Computed values

According to optB88-vdW, alpha-SnO (P4/nmm) (remark: doubtful: the pseudopotential, basis or grid may have caused an error; without LO-TO splitting) has an ω_max(Γ) of 426 cm-1.
At the PET-OMat-S (machine-learned potential) level, SnGe2SiO8 (Cmm2, #35) (remark: without LO-TO splitting) shows an ω_max(Γ) of 800 cm-1.
According to PET-OMAD-S (machine-learned potential), HgZnSb (P4/nmm) (remark: doubtful: it relaxed to a cell whose proportions differ from the given one's by over 8%; without LO-TO splitting) has an ω_max(Γ) of 177 cm-1.
According to GFN1-xTB (tight binding), CuPt-ordered InGaP2 (R3m) (+0.75% biaxial strain in the (0001) plane) (remark: without LO-TO splitting) has an ω_max(Γ) of 340 cm-1. Experiment gives unstrained InGaP2 (alloy, F-43m) a highest zone-centre phonon of 372 cm⁻¹ (infrared transmission).